Computed values

formula, symmetry, system, theory, remark, result, lab value
monoclinic LaPd4Al3, "C2/m, No. 12", "+2% (0001) biaxial strain, out-of-plane dimension fixed", r²SCAN, doubtful, strain-induced change in total energy 12.06 meV/atom, -
cubic YPb3, "Pm-3m, No. 221", cell parameters taken from CaPb3, r²SCAN, doubtful, mean density of states in a window of roughly ±0.2 eV centred on E_F 0.513 states/eV per atom; average band velocity magnitude at E_F 6.363 10⁵ m/s, -
tetragonal CuIn4, "I4_1/a, No. 88", -, PET-OMat-S (machine-learned potential), -, Hill shear modulus 7.93 GPa; aggregate Young's modulus Y (VRH) 21.92 GPa; C11 54.81 GPa; C12 18.62 GPa; C13 18.59 GPa; C33 58.27 GPa, -
tetragonal AuAlSnSe4, "I-4, No. 82", -, rVV10, -, atomic volume 27.1 Å³ per atom, -
orthorhombic BaSi2, Pnma, at 8 GPa, r²SCAN, -, atomic volume 24.9 Å³ per atom, BaSi2 (Pnma) at ambient pressure: volume 29.03 Å³/atom (diffraction)
orthorhombic Hf2TaNiSi4, "Pmm2, No. 25", -, LDA, -, mean density of states in a window of roughly ±0.2 eV centred on E_F 0.519 states/eV per atom, -
monoclinic HfTi2Si3, "C2, No. 5", -, r²SCAN, -, atomic volume 15.5 Å³ per atom, -
pyrite-type palladium diselenide, -, [010] axis strained uniaxially by +1%, MACE-MPA-0 (machine-learned potential), -, strain-induced change in total energy 0.316 meV/atom; uniaxial stress (tension positive) 0.498 GPa, -
tetragonal Ba2YFe3O8, "P4/mmm, No. 123", biaxially strained by -0.75% in the (100) plane, CHGNet 0.3.0 (machine-learned potential), -, strain-induced change in total energy 0.605 meV/atom; mean in-plane stress σ_∥ (positive = tensile) -0.996 GPa, -
trigonal LaZrNbO6, "P-31c, No. 163", cell parameters taken from LaTiNbO6, r²SCAN, -, directional harmonic mean hole mass ⟨1/m_h*⟩⁻¹ 0.963 m_0; Hill shear modulus 53.18 GPa; aggregate Young's modulus Y (VRH) 145.5 GPa; C11 317.1 GPa; C12 200.6 GPa, -
LiBaSrO6At, F-43m, -, r²SCAN, -, atomic volume 13.8 Å³ per atom, -
tetragonal La2Sb2O4I3Br, "I4mm, No. 107", -, OFR2, -, directional harmonic mean hole mass ⟨1/m_h*⟩⁻¹ 1.301 m_0, -
rhombohedral H4SnNCl3, "R3, No. 146", cell parameters taken from H4SnNBr3, PBEsol+D3(BJ), -, effective mass of electrons 0.65 m_0, -
tetragonal LaPt2Al2, "P4/nmm, No. 129", -, PBEsol, -, atomic volume 19.1 Å³ per atom, -
trigonal NbSn3S3Se5, "P3m1, No. 156", P = 1 GPa, HSE06+D3(BJ), -, mean density of states in a window of roughly ±0.4 eV centred on E_F 0.249 states/eV per atom, -
hexagonal Cu2GaFeO4, "P-6m2, No. 187", -, PBEsol, -, mean density of states in a window of roughly ±0.4 eV centred on E_F 0.367 states/eV per atom; spin polarization around the Fermi energy -91.14 %; largest local magnetic moment (spin contribution) 0.923 Bohr magnetons, -
monoclinic NaAlAs, "C2/m, No. 12", -, r²SCAN, -, ρ_calc 3.141 g/cc; average distance from each atom to its closest neighbor 2.635 Å; unit cell dimension a 10.07 Å; lattice constant b 3.901 Å; c-axis length 7.662 Å; conventional unit cell angle β 118.7 deg, -
orthorhombic Au6Sn2Bi3Sb, "Amm2, No. 38", "ε = +1.6% along [001], all other strain components zero", HSE12, -, mean density of states in a window of roughly ±0.4 eV centred on E_F 0.344 states/eV per atom, -
tetragonal WPd2Pt, "I4/mmm, No. 139", biaxially strained by +4.5% in the (001) plane, EAM (force field), -, atomic volume 15.9 Å³ per atom, -
orthorhombic Mg2MnSe3, "Imm2, No. 44", -, HSE06, -, net magnetization 0.83 Bohr magnetons per atom, -
tetragonal CrPb4S2Te3, "I4mm, No. 107", -, r²SCAN, doubtful: it includes the strain energy of another functional's geometry, formation energy per atom -0.45 eV per atom, -
tetragonal Li10SiP2Se12, "P4_2mc, No. 105", [100] axis strained uniaxially by +1%, PBEsol, -, effective mass of electrons 0.43 m_0, -
C3Si, Pmma, +4.5% biaxial strain in the (001) plane, GFN1-xTB (tight binding), -, atomic volume 8.7 Å³ per atom, -
γ-manganese monosulfide, -, P = 3 GPa, PBEsol+DMFT, not the ground state, max. long-lived d moment (PM state) 4.357 Bohr magnetons; highest instantaneous on-site magnetic moment of the d electrons 4.416 Bohr magnetons, -
orthorhombic Ta2InSe2S2, "Imm2, No. 44", -, PBEsol, -, calculated band gap E_g 0.00 eV, -
monoclinic SrCaIrGaO6, "Cm, No. 8", [001] axis strained uniaxially by -1%, SevenNet-l3i5 (machine-learned potential), -, strain-induced change in total energy 0.698 meV/atom; uniaxial stress (tension positive) -1.849 GPa, -
InGaSSe, -, "free-standing 2D crystal, under an in-plane biaxial strain of +1.5%", r²SCAN, -, directional harmonic mean hole mass ⟨1/m_h*⟩⁻¹ 0.582 m_0; strain-induced change in total energy 2.828 meV/atom; mean in-plane stress (σ_xx + σ_yy)/2 (negative in compression) 0.644 N/m, -
monoclinic Ga2AlB2As5, "Cm, No. 8", biaxially strained by +0.5% in the (010) plane, r²SCAN, -, longest B–neighbour distance in the first coordination sphere 2.220 Å; relative change in the (010) interplanar spacing -0.212 %, -
trigonal Hf3PtS6Se2, "P3m1, No. 156", -, MACE-MPA-0 (machine-learned potential), doubtful: it includes the strain energy of another functional's geometry, formation energy per atom -1.24 eV per atom, -
hexagonal FeAl5, "P-62m, No. 189", without spin polarization, PBEsol, -, unit cell dimension a 4.713 Å; c-axis length 4.420 Å; ρ_calc 3.725 g/cc; average distance from each atom to its closest neighbor 2.638 Å, -
cubic RhCo7, "Fm-3m, No. 225", biaxially strained by +4.5% in the (001) plane, WC, -, strain-induced change in total energy 30.39 meV/atom; mean in-plane stress σ_∥ (positive = tensile) 8.478 GPa, -
Cr3MnSe8, R-3m, -, rev-vdW-DF2, -, unit cell dimension a 6.923 Å; c-axis length 17.80 Å; ρ_calc 5.682 g/cc; average distance from each atom to its closest neighbor 2.471 Å; minimum first-shell distance around Se 2.467 Å; longest Se–neighbour distance in the first coordination sphere 2.482 Å, -